Computed values

| formula | space group | case | functional | result | experiment |
|---|---|---|---|---|---|
| C4H2N2O4 | P212121 | - | r2SCAN+rVV10 | electron effective mass along c 2.8 m₀; conduction-band effective mass along b 7.1 m₀; electron effective mass along the a axis 12 m₀ | - |
| In3Te | I4/mmm | - | r2SCAN+rVV10 | minimum In–In interatomic distance 3.28 Å; dNN(In–Te) 3.29 Å | - |
| YSc2GeC | P4/mmm | - | r²SCAN | interband imaginary permittivity ε″ at 0.5 eV 0.24; interband imaginary permittivity ε″ at 0.75 eV 4.4; interband imaginary permittivity ε″ at 1 eV 17; interband imaginary permittivity ε″ at 1.25 eV 16; interband imaginary permittivity ε″ at 1.5 eV 19; interband imaginary permittivity ε″ at 2 eV 14 | - |
| Tl2Pt(CN)4 | P21/c | - | r²SCAN | C 2p electron count per atom (filled states) 2.5; centre of gravity of the occupied C 2p states with respect to the top of the valence band -3.50 eV; N 2p electron count per atom (filled states) 3.6; centre of gravity of the occupied N 2p states with respect to the top of the valence band -2.77 eV | - |
| K8ZnTl10 | P4/nnc | - | r²SCAN | effective mass of conduction electrons within the a–b plane 0.83 m₀; electron effective mass along c 0.40 m₀ | - |
| Sc2CuAl9 | P4/mmm | - | r²SCAN | interband imaginary permittivity ε″ at 3 eV 18; interband imaginary permittivity ε″ at 5 eV 7.1 | - |
| Y2Rh2Al | Immm | - | r²SCAN | resistivity–mean free path product along the worst axis 32.8 ×10⁻¹⁶ Ω m² | - |
| C16H14Br2N2O2 | P21/c | - | r2SCAN+rVV10 shifted to the HSE06 gap | long-wavelength refractive index 1.81; ε_inf 3.27; real refractive index (589 nm) 1.86; long-wavelength birefringence 0.365; birefringence (λ = 589 nm) 0.416; Abbe coefficient 22 | - |
| Ca2In2Ga | C2/m | - | r²SCAN | shear elastic modulus 27.7 GPa; E-modulus 68.5 GPa; Poisson ratio (ν) 0.24; ρ_calc 4.70 g/cm^3; bulk modulus −V(∂P/∂V) 43.4 GPa; universal anisotropy 0.38 | - |
| hcp La | P63/mmc | - | r²SCAN | shear elastic modulus 13.2 GPa; E-modulus 32.9 GPa; Poisson ratio (ν) 0.25; ρ_calc 5.90 g/cm^3; bulk modulus −V(∂P/∂V) 21.7 GPa; universal anisotropy 0.52 | La (4-layer polytype, P63/mmc): Young's modulus 36.6 GPa (CRC handbook value); La (dhcp, P63/mmc): shear modulus 14.9 GPa; La (hexagonal close packed, P63/mmc): density 6.145 g/cm³ (298 K); La (hexagonal, P63/mmc): bulk modulus 28 GPa; La (α, dhcp, P63/mmc): Poisson's ratio 0.28 |
| Nb2MoRu | P4/mmm | ruthenium-99 Mössbauer spectra | r²SCAN | ruthenium isomer shift referenced to metallic ruthenium 0.06 mm/s; quadrupole coupling eQV_zz at the Ru site 0.57 mm/s; Vzz(Ru) 7.37 ×10²¹ V/m²; asymmetry parameter η of the Ru EFG tensor 0.00 | - |
| Cs2CaCrBr6 | C2/m | - | r2SCAN+U+rVV10 | net magnetic moment μ 0.00 μ_B/atom | - |
| CdZnO2 | Pna21 | - | r²SCAN | hole mass along the a-axis 1.5 m₀; hole effective mass along b 1.6 m₀; hole mass parallel to the c-axis 2.6 m₀ | - |
| Zr2PTe | R3m | - | r²SCAN | average Bader charge of Zr 1.56 e; average Bader charge of P -1.95 e; average Bader charge of Te -1.17 e | - |
| CaZn2Al6 | P4/mmm | - | r²SCAN | elastic tensor component C11 116 GPa; elastic tensor component C12 60.2 GPa; elastic tensor component C13 48.2 GPa; elastic tensor component C33 145 GPa; elastic tensor component C44 31.3 GPa; elastic tensor component C66 42.3 GPa | - |
| Ac4Ir2S | R-3m | - | r2SCAN+rVV10 | resistivity–mean free path product along the worst axis 536 ×10⁻¹⁶ Ω m² | - |
| ZrPt4 | Imma | - | r²SCAN | unscreened Drude plasma frequency ħω_p 3.64 eV; minimum unscreened plasma energy over polarizations 2.76 eV; lowest-energy plasmon 12.02 eV; percentage of solar radiation absorbed by an opaque slab 40 %; visible transmittance T_vis at a film thickness of 10 nm 15 %; hyperbolic bandwidth 0.00 eV | - |
| Y2Ni5Zn5 | Pmmm | - | r²SCAN | CIE L* 78; CIELAB a* 4; colour coordinate b* 5; colour coordinate C* (CIELAB) 6 | - |
| RbFe2Br6 | C2 | - | r2SCAN+U+rVV10 | E_above_hull 92 meV atom⁻¹; ρ_calc 3.47 g/cm^3 | - |
| CaNiCoF6 | P42nm | - | HSE06 | theoretical band gap Eg 5.27 eV | - |
| CaPt4Sn | F-43m | - | r²SCAN | CIE L* 83; CIELAB a* -4; colour coordinate b* 4; colour coordinate C* (CIELAB) 5 | - |
| La5NiTe2 | Pbam | - | r2SCAN+rVV10 | Ni atomic magnetic moment μ(Ni) 0.25 Bohr magnetons | - |
| CrPt12Sn3 | P4/mmm | - | r²SCAN | saturation magnetisation μ_0M_s 0.15 T; electron spin polarisation at εF 51 % | - |
| Tl5I6 | C2/m | - | r2SCAN+rVV10 | formation energy -0.60 eV per atom | - |